Calculated properties

rhombohedral NdAlO3 was studied in HSE06+D3 (remark: 4f levels left out), where its calculated band-gap energy equals 5.81 eV.
Pt2Al3 [P-3m1] was studied in r²SCAN0, where its lattice parameter a equals 4.204 Å and its c equals 5.130 Å. As measured, it has a = 4.207, c = 5.173 Å (Ni2Al3 type, powder XRD with LaB6 standard).
Within AM05, cubic perovskite SrTiO3 is found to have a single-crystal elastic constant C33 of 340 GPa, a single-crystal elastic constant C44 of 114 GPa and a single-crystal elastic constant C66 of 114 GPa. Experimentally, it has a C44 of 122 GPa (cubic perovskite).
L12 ErPt3 was studied in PBE0, where its average volume per atom equals 16.7 Å3/atom. As measured, ErPt3 (Pm-3m) has a volume of 16.63 Å³/atom (diffraction).
Within r²SCAN+D3, NaH3Se2O6 [P21/c] is found to have a lattice parameter a of 5.771 Å, a b-axis lattice constant of 4.735 Å, a c of 11.547 Å and a β angle of 118.57 degrees.
Within r²SCANh, α-Li2O is found to have a calculated minimum direct band gap of 7.13 eV.
Within revPBE+D3, spinel ZnFe2O4 [Fd-3m] is found to have an average volume per atom of 10.8 Å3/atom. Experiment gives it a volume of 10.74 Å³/atom (diffraction).
Na2MnGe2Se6 [I4/mcm] was studied in rev-vdW-DF2, where its formation enthalpy equals -0.55 eV per atom.
CdCl2-type CoCl2 was studied in DFT (r2SCAN), where its average volume per atom equals 21.7 Å3/atom. As measured, it has a volume of 21.09 Å³/atom (diffraction).
tetragonal scheelite BiVO4 [I41/a] was studied in DFT (r2SCAN), where its atomization energy per atom equals 5.15 eV per atom.
orthorhombic YFeO3 [Pnma] (on the r2SCAN+U structure) was studied in PBEsol with its own U and V, where its spin moment of iron equals 3.88 Bohr magnetons.
inverse Heusler Fe2CoGa was studied in r²SCAN+D4, where its spin moment of iron equals 2.77 Bohr magnetons and its spin moment of cobalt equals 1.53 Bohr magnetons.
HgIn2S4 [Fd-3m] was studied in hybrid DFT (HSE06), where its calculated band-gap energy equals 1.48 eV. As measured, HgIn2S4 (Fd-3m) has a band gap of 2.0 eV (spinel, 300 K, direct, optical).
Within B3LYP, LaIn3 [Pm-3m] is found to have a lattice parameter a of 4.860 Å. When it is measured, a = 4.732 Å.
chalcopyrite CuGaSe2 was studied in rev-vdW-DF2, where its single-crystal elastic constant C33 equals 85.7 GPa, its single-crystal elastic constant C44 equals 38.2 GPa and its single-crystal elastic constant C66 equals 38.7 GPa.
infinite-layer LaNiO2 was studied in PBE0, where its average volume per atom equals 13.1 Å3/atom.